RPA predicts that Os2Sc in P63/mmc, No. 194 (on the r2SCAN structure) has a cohesive energy (E_c) of 7.43 eV atom⁻¹.

revPBE gives Mn2Al3Si3O11(OH)3 in P21/m an aggregate shear modulus of 66.1 GPa, an orientation-averaged Young's modulus of 166 GPa, an aggregate Poisson's ratio of 0.257, a C11 of 181 GPa, a C12 of 74.4 GPa and a C13 of 69.3 GPa.

When GaP (F-43m) is measured, the bulk modulus is 88.7 GPa. revPBE+D3 gives zincblende GaP a compression modulus of 87 GPa.

As measured, Fe2O4Zn (Fd-3m) has a formation enthalpy of -1188.1 kJ/mol, or -1.7591 eV/atom (franklinite, 298.15 K). LAK predicts that franklinite (Fe2O4Zn) has a ΔH_f of -1.80 eV atom⁻¹.